NaZrIrSn (space group F-43m) | r²SCAN | volume: 18.0 Å³/atom
Cs3Ag3C16Cl6 (space group Pm) | r2SCAN+rVV10 | volume: 18.0 Å³/atom
Na5Ni2Sn5As6 (space group P3m1) | r²SCAN | net magnetic moment: 0.00 μB/atom
potassium cobalt iron oxide K2CoFeO4 (space group Pc) | r2SCAN+U | net magnetic moment: 0.12 μB/atom
intermetallic CaLaIr4 (space group R-3m) | r²SCAN | density: 14.20 g/cm³ | energy above competing phases: 8 meV/atom | cohesive energy: 6.41 eV/atom | states at Fermi level: 1.00 per eV per atom
CsRuNb2Te6 (space group P21/m) | HSE | calculated band gap: 0.00 eV
samarium manganese cobalt silicide SmMnCoSi2 (space group I-4m2), double counting: fixed, kelvin: 600 | PBEsol+DMFT at 600 K with a fixed double counting (remark: 4f levels left out) | magnetic ions' share of the states at the poorer edge of the gap by DMFT, taken as 0 if there is no gap or a wide band sets it: 0.0 %
Si2H6S (space group P42nm) | r2SCAN+rVV10 | volume: 15.2 Å³/atom; vs lab value: Si2H6S (Pbcn): volume = 14.48 Å³/atom (diffraction)
intermetallic RbSrPd4Tl2 (space group P2/m) | r²SCAN | volume: 26.5 Å³/atom
wurtzite magnesium telluride | GGA-PBE | net magnetic moment: 0.00 μB/atom
Cs2CuTaSe4 (space group C2) | HSE | calculated band gap: 2.76 eV
Be14C5N3 (space group R-3m) | r²SCAN | net magnetic moment: 0.00 μB/atom
manganese gallium carbide Mn3GaC (space group Pm-3m) | r²SCAN | formation energy: -0.16 eV/atom
chalcopyrite zinc silicon diarsenide | GGA-PBEsol | calculated least direct gap: 1.03 eV; vs lab value: smallest direct gap = 2.13 eV (chalcopyrite, 300 K, A transition, pseudodirect material)
intermetallic VMnBe4 (space group F-43m) | GGA-PBE | density: 4.35 g/cm³ | energy above competing phases: -78 meV/atom | cohesive energy: 4.35 eV/atom | states at Fermi level: 0.11 per eV per atom
scandium uranium oxide ScUO4 (space group R-3m) | r²SCAN | formation energy: -3.63 eV/atom
SrTcCoSi2 (space group P4/nmm) | r²SCAN (remark: the magnetic order is undecided) | net magnetic moment: 0.10 μB/atom
ThCr2Si2-type SrCo2Si2 | r²SCAN | shear modulus: 67 GPa | Young's modulus: 159 GPa
ThSiI (space group P-3m1) | optB86b-vdW | formation energy: -0.97 eV/atom
lutetium zirconium nitride LuZr2N2 (space group R-3m) | r²SCAN | calculated band gap: 0.00 eV
MgS (space group F-43m) | r²SCAN | density: 2.06 g/cm³ | energy above competing phases: 31 meV/atom | cohesive energy: 3.98 eV/atom; vs lab value: MgS (Fm-3m): density = 2.68 g/cm³ (pycnometry), cohesive energy = 739 kJ/mol, or 3.83 eV per atom (heats of formation)
Ca(HSO4)2·2H2O (space group P-1) | r2SCAN+rVV10 | density: 2.12 g/cm³ | energy above competing phases: 30 meV/atom | cohesive energy: 4.23 eV/atom
rubidium vanadium oxide Rb2V2O5 (space group C2/m) | r2SCAN+rVV10 | calculated band gap: 1.20 eV
KNa2BN2 (space group I4/mmm) | r²SCAN | shear modulus: 9 GPa | Young's modulus: 27 GPa